SevenNet-0 (machine-learned potential) predicts that MnAu<sub>5</sub> (Pmmn) has a Voigt–Reuss–Hill shear modulus of 12.97 GPa, a VRH Young's modulus of 37.53 GPa, a ν<sub>H</sub> of 0.447, a polycrystalline P-wave velocity of 2.862 km s⁻¹, an isotropic aggregate V<sub>S</sub> of 0.887 km s⁻¹ and a Debye temperature derived from elastic moduli of 116.0 K.
SevenNet-0 (machine-learned potential) predicts that Hf<sub>3</sub>CrAl<sub>2</sub>C<sub>2</sub> (P3m1) has a Voigt–Reuss–Hill shear modulus of 57.99 GPa, a VRH Young's modulus of 151.9 GPa, an elastic tensor component C<sub>11</sub> of 189.6 GPa, an elastic tensor component C<sub>12</sub> of 80.25 GPa, an elastic tensor component C<sub>13</sub> of 111.1 GPa and an elastic tensor component C<sub>33</sub> of 229.5 GPa.
MACE-MPA-0 (machine-learned potential) gives Ge<sub>5</sub>Si<sub>3</sub> (P-4m2) a Voigt–Reuss–Hill shear modulus of 44.96 GPa, a VRH Young's modulus of 113.3 GPa, an elastic tensor component C<sub>11</sub> of 147.9 GPa, an elastic tensor component C<sub>12</sub> of 31.18 GPa, an elastic tensor component C<sub>13</sub> of 57.47 GPa and an elastic tensor component C<sub>33</sub> of 120.0 GPa.
PET-MAD-S 1.6 (machine-learned potential) gives HfTa<sub>2</sub>AlC<sub>4</sub> (P1) (ordered, space group P1, 58% unlike pairs) a Voigt–Reuss–Hill shear modulus of 178.3 GPa, a VRH Young's modulus of 432.7 GPa, a Γ-point frequency of the computational cell's topmost phonon branch of 784.6 1/cm, a total energy with respect to the C2/m-ordered phase of -4.913 meV per atom, a ν<sub>H</sub> of 0.213 and a polycrystalline P-wave velocity of 6.519 km s⁻¹.
HISS predicts that Sr<sub>2</sub>AuCuP<sub>2</sub> (P-6m2) has a Voigt–Reuss–Hill shear modulus of 47.56 GPa, a VRH Young's modulus of 116.7 GPa, an elastic tensor component C<sub>11</sub> of 166.8 GPa, an elastic tensor component C<sub>12</sub> of 51.87 GPa, an elastic tensor component C<sub>13</sub> of 31.31 GPa and an elastic tensor component C<sub>33</sub> of 102.3 GPa.
PBEsol gives PbGe<sub>4</sub>SiN<sub>8</sub> (I-4) a Voigt–Reuss–Hill shear modulus of 76.58 GPa, a VRH Young's modulus of 200.2 GPa, an elastic tensor component C<sub>11</sub> of 228.9 GPa, an elastic tensor component C<sub>12</sub> of 149.2 GPa and an elastic tensor component C<sub>13</sub> of 141.6 GPa.
MACE-MPA-0 (machine-learned potential) predicts that Be<sub>2</sub>SnGeBi<sub>4</sub> (I-4) has a Voigt–Reuss–Hill shear modulus of 12.56 GPa, a VRH Young's modulus of 34.30 GPa, an elastic tensor component C<sub>11</sub> of 55.17 GPa, an elastic tensor component C<sub>12</sub> of 35.19 GPa, an elastic tensor component C<sub>13</sub> of 36.11 GPa and an elastic tensor component C<sub>33</sub> of 58.70 GPa.
PBEsol gives Sr<sub>4</sub>ZnCdGe<sub>4</sub>O<sub>2</sub>S<sub>12</sub> (P-4) a Voigt–Reuss–Hill shear modulus of 21.29 GPa, a VRH Young's modulus of 55.42 GPa, an elastic tensor component C<sub>11</sub> of 78.58 GPa, an elastic tensor component C<sub>12</sub> of 37.37 GPa and an elastic tensor component C<sub>13</sub> of 26.52 GPa.
PET-OMat-S (machine-learned potential) gives Ti<sub>4</sub>FeC<sub>2</sub>N<sub>3</sub> (R3m) a Voigt–Reuss–Hill shear modulus of 172.0 GPa, a VRH Young's modulus of 425.6 GPa, an elastic tensor component C<sub>11</sub> of 516.6 GPa, an elastic tensor component C<sub>12</sub> of 159.6 GPa, an elastic tensor component C<sub>13</sub> of 155.2 GPa and an elastic tensor component C<sub>33</sub> of 456.9 GPa.
MACE-MPA-0 (machine-learned potential) predicts that In4AlP3Sb2 (Imm2) (on the lattice of In4AlAs3Sb2) has a Voigt–Reuss–Hill shear modulus of 23.04 GPa, a VRH Young's modulus of 58.29 GPa, a ν<sub>H</sub> of 0.265, a polycrystalline P-wave velocity of 4.030 km s⁻¹, an isotropic aggregate V<sub>S</sub> of 2.278 km s⁻¹ and a Debye temperature derived from elastic moduli of 240.7 K.
PET-OMat-S (machine-learned potential) gives Ag4SnTe4 (I-42m) a Voigt–Reuss–Hill shear modulus of 6.80 GPa, a VRH Young's modulus of 19.07 GPa, an elastic tensor component C<sub>11</sub> of 35.44 GPa, an elastic tensor component C<sub>12</sub> of 25.17 GPa, an elastic tensor component C<sub>13</sub> of 32.96 GPa and an elastic tensor component C<sub>33</sub> of 54.62 GPa.
SevenNet-l3i5 (machine-learned potential) gives VCr<sub>2</sub>InB<sub>4</sub> (Pmmm) a Voigt–Reuss–Hill shear modulus of 64.90 GPa, a VRH Young's modulus of 172.3 GPa, a ν<sub>H</sub> of 0.328, a polycrystalline P-wave velocity of 6.244 km s⁻¹, an isotropic aggregate V<sub>S</sub> of 3.162 km s⁻¹ and a Debye temperature derived from elastic moduli of 489.7 K.
MACE-MPA-0 (machine-learned potential) predicts that K2IrBr5 (P4/mmm) has a Voigt–Reuss–Hill shear modulus of 4.52 GPa, a VRH Young's modulus of 11.92 GPa, an elastic tensor component C<sub>11</sub> of 23.79 GPa, an elastic tensor component C<sub>12</sub> of -0.66 GPa, an elastic tensor component C<sub>13</sub> of 3.42 GPa and an elastic tensor component C<sub>33</sub> of 44.07 GPa.
rVV10 predicts that C<sub>4</sub>Cl<sub>3</sub>CoO<sub>4</sub>Pb (R3) has a Voigt–Reuss–Hill shear modulus of 4.57 GPa, a VRH Young's modulus of 12.00 GPa, an elastic tensor component C<sub>11</sub> of 16.52 GPa, an elastic tensor component C<sub>12</sub> of 8.21 GPa and an elastic tensor component C<sub>13</sub> of 5.37 GPa.
In the lab, TlInSe2 (I4/mcm) shows a C11 of 42.11 GPa (single crystal, ultrasonic pulse-echo overlap), a C12 of 12.59 GPa (single crystal, ultrasonic pulse-echo overlap) and a C13 of 8.93 GPa (single crystal, ultrasonic pulse-echo overlap). LDA gives TlSe-type thallium indium diselenide a Voigt–Reuss–Hill shear modulus of 17.32 GPa, a VRH Young's modulus of 44.76 GPa, an elastic tensor component C<sub>11</sub> of 55.23 GPa, an elastic tensor component C<sub>12</sub> of 21.64 GPa and an elastic tensor component C<sub>13</sub> of 22.29 GPa.
PBEsol predicts that AgNi<sub>2</sub>IO<sub>6</sub> (R3) (remark: not the ground state) has a Voigt–Reuss–Hill shear modulus of 32.04 GPa, a VRH Young's modulus of 89.30 GPa, an elastic tensor component C<sub>11</sub> of 227.7 GPa, an elastic tensor component C<sub>12</sub> of 134.7 GPa, an elastic tensor component C<sub>13</sub> of 98.34 GPa and an elastic tensor component C<sub>33</sub> of 169.7 GPa.
EAM (force field) gives Ni<sub>7</sub>Pt<sub>2</sub> (P-62m) a Voigt–Reuss–Hill shear modulus of 41.62 GPa, a VRH Young's modulus of 116.0 GPa, an elastic tensor component C<sub>11</sub> of 264.2 GPa, an elastic tensor component C<sub>12</sub> of 155.7 GPa, an elastic tensor component C<sub>13</sub> of 120.5 GPa and an elastic tensor component C<sub>33</sub> of 316.3 GPa.
PET-OMat-S (machine-learned potential) gives Au<sub>2</sub>Sn<sub>3</sub> (P6<sub>3</sub>/mmc) a Voigt–Reuss–Hill shear modulus of 8.79 GPa, a VRH Young's modulus of 25.23 GPa, an elastic tensor component C<sub>11</sub> of 75.61 GPa, an elastic tensor component C<sub>12</sub> of 60.63 GPa, an elastic tensor component C<sub>13</sub> of 57.10 GPa and an elastic tensor component C<sub>33</sub> of 75.21 GPa.
r2SCAN predicts that MgCdHgSe<sub>3</sub> (C222<sub>1</sub>) (cell parameters taken from MgCdHgS<sub>3</sub>) has a Voigt–Reuss–Hill shear modulus of 14.37 GPa, a VRH Young's modulus of 39.81 GPa, a ν<sub>H</sub> of 0.385, a polycrystalline P-wave velocity of 3.451 km s⁻¹ and an isotropic aggregate V<sub>S</sub> of 1.493 km s⁻¹.
CHGNet 0.3.0 (machine-learned potential) gives Ba3NiNb2O9 (P-3m1) a Voigt–Reuss–Hill shear modulus of 52.46 GPa, a VRH Young's modulus of 137.7 GPa, an elastic tensor component C<sub>11</sub> of 195.3 GPa, an elastic tensor component C<sub>12</sub> of 86.15 GPa, an elastic tensor component C<sub>13</sub> of 83.43 GPa and an elastic tensor component C<sub>33</sub> of 205.5 GPa.
MACE-MPA-0 (machine-learned potential) predicts that CoNi<sub>2</sub>Pt<sub>3</sub>Al<sub>6</sub> (Pm) has a Voigt–Reuss–Hill shear modulus of 49.34 GPa, a VRH Young's modulus of 136.0 GPa, a ν<sub>H</sub> of 0.378, a polycrystalline P-wave velocity of 5.120 km s⁻¹, an isotropic aggregate V<sub>S</sub> of 2.268 km s⁻¹ and a Debye temperature derived from elastic moduli of 321.4 K.
PET-OMat-S (machine-learned potential) gives HfCr2N (Immm) a Voigt–Reuss–Hill shear modulus of 58.94 GPa, a VRH Young's modulus of 155.0 GPa, a Γ-point frequency of the computational cell's topmost phonon branch of 722.6 1/cm, a total energy with respect to the Cmmm-ordered phase of 105.4 meV per atom, a ν<sub>H</sub> of 0.315 and a polycrystalline P-wave velocity of 4.848 km s⁻¹.
PET-OMat-S (machine-learned potential) predicts that AgZn<sub>5</sub> (Cmmm) has a Voigt–Reuss–Hill shear modulus of 10.51 GPa, a VRH Young's modulus of 30.08 GPa, a ν<sub>H</sub> of 0.430, a polycrystalline P-wave velocity of 3.321 km s⁻¹, an isotropic aggregate V<sub>S</sub> of 1.160 km s⁻¹ and a Debye temperature derived from elastic moduli of 157.8 K.
PET-OMat-S (machine-learned potential) gives Pb2Cd2SnSe5 (R-3m) (R-3m order with 25% unlike pairs) a Voigt–Reuss–Hill shear modulus of 19.02 GPa, a VRH Young's modulus of 50.77 GPa, an elastic tensor component C<sub>11</sub> of 73.56 GPa, an elastic tensor component C<sub>12</sub> of 39.72 GPa, an elastic tensor component C<sub>13</sub> of 39.44 GPa and an elastic tensor component C<sub>33</sub> of 76.54 GPa.